Computed values

Within r²SCAN, a (11-20) slab of SiGe [P-3m1] (9.9 Å film, hydrogen-capped) is found to have a computed minimum direct band gap of 1.577 eV.
When bulk SiO2 (P42/mnm) is measured, the optical gap is 8.75 eV (single crystal, 290 K, optical absorption threshold). A (100) slab of rutile-type SiO2 (8.4 Å film) was studied in HSE06@PBE, where its computed minimum direct band gap equals 6.680 eV.
A sheet of Janus SnSSe [P3m1] (3 layers) was studied in PBE+D3(BJ), where its computed minimum direct band gap equals 1.022 eV.
Within HSE06, GeSc2Se2Te2 [Imm2] is found to have a computed minimum direct band gap of 1.074 eV.
Within HSE03, PbTiCl6 [R3] is found to have a computed minimum direct band gap of 2.884 eV.
A (010) slab of SrSO3 [P21/m] (10.5 Å film) was studied in vdW-DF2, where its computed minimum direct band gap equals 3.782 eV.
In the lab, bulk YN (Fm-3m) shows a smallest direct gap of 1.45 eV (powder, optical absorption edge). A (110) slab of rock-salt YN (10.4 Å film) was studied in GGA-PBEsol, where its computed minimum direct band gap equals 0.610 eV.
GeSi3 [C2/m] was studied in LDA, where its computed minimum direct band gap equals 0.783 eV.
Experiment gives BN (hexagonal (h-BN), P63/mmc) a smallest direct gap of 6.4 eV (film, 300 K, photocurrent spectroscopy). Within GGA-PBEsol, a (11-20) slab of w-BN (7.7 Å film) is found to have a computed minimum direct band gap of 4.148 eV.
Measurements on bulk ZnSe0.5Te0.5 (alloy, F-43m) find a band gap of 2.3 eV. A (11-20) slab of Zn2SeTe [P3m1] (4.1 Å film) was studied in PW91, where its computed minimum direct band gap equals 2.987 eV.
A (11-20) slab of Zn3SSe2 [P3m1] (6.0 Å film) was studied in PBE+D4, where its computed minimum direct band gap equals 2.069 eV.
As measured, bulk ZnO (zinc blende, F-43m) has a band gap of 3.27 eV. The (110) surface of ZnO [F-43m] (9.7 Å film) was studied in HSE06@PBE, where its computed minimum direct band gap equals 2.782 eV.
A (11-20) slab of CaAl2Si2 [P-3m1] (4.1 Å film) was studied in PBE+D4, where its computed minimum direct band gap equals 0.891 eV.
A (010) slab of InGa2As3 [Imm2] (18.7 Å film) was studied in GGA-PBEsol, where its computed minimum direct band gap equals 0.455 eV.
The (010) surface of Al6P2As3Sb [Cm] (12.1 Å film) was studied in HSE06@PBE, where its computed minimum direct band gap equals 2.166 eV.
An atomically thin sheet of WSTe [R3m] (1 layer) was studied in vdW-DF, where its computed minimum direct band gap equals 1.685 eV.
Experiment gives bulk GaAs (zincblende, F-43m) a band gap of 1.43 eV. A (110) slab of zinc-blende GaAs (4.1 Å film) was studied in GGA-PBE, where its computed minimum direct band gap equals 1.737 eV.
In experiments on Ta2O5 (Amm2), the band gap is 4.0 eV (powder, diffuse reflectance). Ta2O5 [Cmmm] was studied in HSE06@PBE, where its computed minimum direct band gap equals 4.561 eV.
A thin (101)-oriented layer of LiMgN (about 12 Å thick, with Ag for the outermost Li) was studied in SCAN, where its computed minimum direct band gap equals 0.281 eV.
The (11-20) surface of In2GaAlN4 [P3m1] (8.4 Å film) was studied in PBE0@PBE, where its computed minimum direct band gap equals 2.462 eV.
GeSb2SeTe3 [R3m] was studied in HSE06, where its computed minimum direct band gap equals 0.648 eV.
A (11-20) slab of CdSiCTe [R3m] (3.9 Å film) was studied in r²SCAN, where its computed minimum direct band gap equals 1.722 eV.
In the lab, bulk HfO2 (phase not stated) shows a smallest direct gap of 5.9 eV. Within HSE06, a (101) slab of tetragonal HfO2 (11.9 Å film) is found to have a computed minimum direct band gap of 5.950 eV.
As measured, bulk AgGaS2 (I-42d) has a band gap of 2.6 eV. Within PBE0@PBE, the (110) surface of chalcopyrite AgGaS2 [I-42d] (6.0 Å film) is found to have a computed minimum direct band gap of 3.760 eV.